Computed values

When Sr<sub>2</sub>MgTeO<sub>6</sub> (C2/m) is calculated with diffusion Monte Carlo on cohesion (with LDA's fixed nodes), the E<sub>coh</sub> (DMC) is 4.798 eV/atom.
We ran HSE06 hybrid DFT on YBO3 (Cmcm) and found that its V/N is 10.8 Å3/atom. Experimentally, it has a volume of 10.89 Å³/atom (diffraction).
We ran r2SCAN meta-GGA on Mo<sub>2</sub>CoB<sub>2</sub> (Immm) and found that its formation energy per atom is -0.46 eV/atom.
When SrPb<sub>3</sub>Hf<sub>3</sub>TeO<sub>13</sub> (R3m) (no spin) is calculated with r2SCAN meta-GGA, the V/N is 14.6 Å3/atom.